Simulation summary

According to HSEsol, rhombohedral In$_5$Al$_3$P$_4$Sb$_4$ (R3m, No. 160) ((0001) in-plane biaxial strain of +1.6%, no out-of-plane cell relaxation) has a computed energy band gap of 0.18 eV.

At the PBEsol level, tetragonal Sr$_2$Sc$_2$O$_5$ (P4/mmm, No. 123) shows a computed energy band gap of 2.05 eV.

At the r²SCAN level, trigonal Mg$_2$Hg$_6$S$_5$Se$_3$ (P3m1, No. 156) (ε$_{biax}$ = -1.2% in the (11-20) plane) shows a computed energy band gap of 0.00 eV.

At the optB88-vdW level, trigonal ZrTiSe$_2$Te$_2$ (P3m1, No. 156) (under 4.5 GPa pressure) shows a computed energy band gap of 0.00 eV.

At the r²SCAN level, CoAu3In3Sn (Pmm2) (spins alternating (010) planes) shows a computed energy band gap of 0.00 eV.

At the HSE06 level, tetragonal RuSn$_2$ (I4/mcm, No. 140) shows a computed energy band gap of 0.00 eV.

At the HSE06 level, rock-salt InN (Fm-3m) (remark: doubtful) shows a computed energy band gap of 1.02 eV. In experiments on InN (wurtzite, P63mc), the band gap is 0.69 eV (298 K).

According to HSE06, hexagonal AlSH (P-6m2, No. 187) has a computed energy band gap of 0.00 eV.

According to DD-RSH-CAM, α-V2O5 (Pmmn) (+4.5% shear strain between [001] and [010]) has a computed energy band gap of 4.29 eV. In experiments on unstrained V2O5 (Pmmn), the band gap is 2.23 eV.

At the vdW-DF level, rhombohedral Y$_3$ScO$_6$ (R-3, No. 148) (uniaxially strained by +4.5% along [0001]) shows a computed energy band gap of 4.64 eV.

At the MGGAC level, CoCrF6 (R-3) shows a computed energy band gap of 0.00 eV.

At the MS-B86bl level, hexagonal Au$_2$InBi$_2$ (P6$_3$/mmc, No. 194) (under 8 GPa pressure) shows a computed energy band gap of 0.00 eV.

At the PBEsol level, trigonal Ca$_2$PdAu$_3$In$_2$ (P3m1, No. 156) (ε$_{biax}$ = -1% in the (0001) plane) shows a computed energy band gap of 0.00 eV.

At the r2SCAN+D3(BJ) level, monoclinic Hf$_5$S$_4$Se$_6$ (C2/m, No. 12) shows a computed energy band gap of 0.96 eV. When HfS0.8Se1.2 (alloy, CdI2-type layered hexagonal, P-3m1) is measured, the band gap is 1.54 eV (300 K, optical absorption).

According to evGW@r2SCAN, triclinic C$_4$H$_8$N$_2$O$_2$Te (P-1, No. 2) has a computed energy band gap of 5.34 eV.

According to r²SCAN, orthorhombic NiPd$_4$In (Cmmm, No. 65) (under 3 GPa pressure) has a computed energy band gap of 0.00 eV.